DFT results

crystal & symmetry & system & functional & remark & result & lab value \\
\hline
Pb$_2$CrWO$_6$ & Fm-3m & -0.8% uniaxial strain along [110] & HSE06 & - & maximum local spin moment 2.661 Bohr magnetons & - \\
Ti$_2$VSSe$_5$ & P3m1 & +4.5% shear strain between [11-20] and [1-100] & HSE06+D3(BJ) & - & maximum local spin moment 1.482 Bohr magnetons & - \\
CuAs$_2$O$_6$ & P-1 & -2.4% uniaxial strain along [010], other dimensions held & HSE06+D3 & - & maximum local spin moment 0.721 Bohr magnetons; strain energy E$_s$ 5.302 meV/atom; longitudinal stress in uniaxial tension (+) or compression (−) -4.862 GPa & - \\
manganese ditelluride (MnTe$_2$) & R-3m & - & HSE06 & - & maximum local spin moment 3.871 Bohr magnetons & MnTe2 (pyrite, Pa-3): ordered moment 5 μB (for Mn) \\
C$_{10}$H$_{24}$N$_2$NiO$_6$ & C2 & at 2 GPa & HSE06 & - & maximum local spin moment 1.735 Bohr magnetons & - \\
ScVCr$_2$O$_6$ & R3 & - & HSE06 & not the ground state & maximum local spin moment 2.913 Bohr magnetons; median optical excitation energy 9.028 eV & - \\
Mo$_2$VSe$_2$Te$_4$ & P3m1 & - & revTPSS & - & maximum local spin moment 1.074 Bohr magnetons & - \\
cubic double perovskite strontium nickel tungstate & - & - & r²SCAN & - & maximum local spin moment 1.688 Bohr magnetons & Sr2NiWO6 (I4/m): ordered moment 1.9 μB (for Ni, give or take 0.2, at 1.5 K, by neutron diffraction, on a powder) \\
PtMn & P4/mmm & +3% biaxial strain in the (100) plane & HSE06 & - & maximum local spin moment 4.329 Bohr magnetons & unstrained PtMn (P4/mmm): ordered moment 4.3 μB (powder, for Mn, 295 K, neutron diffraction) \\
orthorhombic LiVPO$_5$ & - & - & r²SCAN & - & maximum local spin moment 1.014 Bohr magnetons & - \\
Sc$_5$MnPd$_4$ & P4/mmm & spins alternating (100) planes & MS0 & doubtful & maximum local spin moment 2.544 Bohr magnetons & - \\
CaInVF$_6$ & P312 & +1% uniaxial strain along [0001] & r²SCAN & - & maximum local spin moment 1.856 Bohr magnetons; strain energy E$_s$ -0.091 meV/atom; longitudinal stress in uniaxial tension (+) or compression (−) 0.161 GPa & - \\
BaCoSeSO8 & Cm & spins up-up-down & PBE0 & - & maximum local spin moment 2.741 Bohr magnetons & - \\
PbMn$_2$Cl$_6$ & P-31m & +2% uniaxial strain along [0001], other dimensions held & r²SCAN & - & maximum local spin moment 4.531 Bohr magnetons; strain energy E$_s$ 1.202 meV/atom; longitudinal stress in uniaxial tension (+) or compression (−) 0.829 GPa & - \\
GdCdAsO & P4/nmm & -1.6% biaxial strain in the (001) plane & PBEsol & - & maximum local spin moment 6.763 Bohr magnetons; strain energy E$_s$ 5.355 meV/atom; half-trace of the in-plane stress tensor (compression negative) -2.876 GPa & - \\
C8H20AsLiO4 & C2/c & at 12 GPa & mTASK & - & maximum local spin moment 0.848 Bohr magnetons & - \\
rubidium ferrate (Rb$_2$FeO$_4$) & Cmcm & spins ferromagnetic & MS2 & - & maximum local spin moment 1.167 Bohr magnetons & - \\
CdMoF$_6$ & R-3 & - & WC & - & maximum local spin moment 1.544 Bohr magnetons & - \\
americium oxybromide (AmOBr) & - & 2D sheet & PBEsol & - & maximum local spin moment 5.305 Bohr magnetons & - \\
Ca$_2$CrSbO$_6$ & C2/m & spins up-up-down & optPBE-vdW & - & maximum local spin moment 2.722 Bohr magnetons; E − E(FM start) 8.878 meV per Cr atom & Ca2CrSbO6 (P21/c): ordered moment 2.564 μB (for Cr, 2 K, neutron powder diffraction) \\
CrSBr & Pmmn & - & LDA & - & maximum local spin moment 2.663 Bohr magnetons; spin-orbit-induced magnetic anisotropy energy (positive for an easy axis) -0.050 meV/atom; K$_u$ -0.390 MJ/m³; orbital moment of the most magnetic element -0.015 Bohr magnetons & ordered moment 3.09 μB (orthorhombic FeOCl-type, for Cr, 1.8 K, neutron powder diffraction) \\
Ag2FeCuSb2O8 & P-4 & - & HSE06 & doubtful: it relaxed to a cell whose proportions differ from the given one's by over 8% & maximum local spin moment 3.543 Bohr magnetons & - \\
Ca$_2$NiAsO$_6$ & I4/m & - & r²SCAN & - & maximum local spin moment 1.300 Bohr magnetons & - \\
CsRuO3 & P21/c & - & PBEsol & not the ground state; doubtful & maximum local spin moment 0.459 Bohr magnetons & - \\
CaMnSb2 & P4/nmm & - & HSE06 & - & maximum local spin moment 4.286 Bohr magnetons & - \\
MnCr2SnO6 & R3 & - & PBEsol & - & maximum local spin moment 4.297 Bohr magnetons & - \\
LiHfCoGe & F-43m & on the lattice of LiHfIrGe & HSE06 & - & maximum local spin moment 0.000 Bohr magnetons; ν$_H$ 0.216; longitudinal wave speed c$_L$ in a polycrystal 4.280 km/s; isotropic aggregate V$_S$ 2.577 km/s; θ$_D$^el 344.9 K & - \\
nickel orthosilicate spinel & - & - & MVS & - & maximum local spin moment 1.674 Bohr magnetons & Ni2SiO4 (Pnma): ordered moment 2.03 μB (for Ni, 2 K, neutron powder diffraction) \\
AuFeClBr$_3$ & P1 & - & BLYP & - & maximum local spin moment 3.611 Bohr magnetons & - \\
Ba$_2$MgRhO$_6$ & Fm-3m & - & HSE06 & not the ground state & maximum local spin moment 1.514 Bohr magnetons & - \\
MnGe$_2$SeTe$_2$ & Immm & - & PBEsol & not the ground state & maximum local spin moment 4.174 Bohr magnetons & - \\
CrGeO$_4$ & P-42$_1$m & on the lattice of MoGeO4 & HSE06 & - & maximum local spin moment 2.217 Bohr magnetons & - \\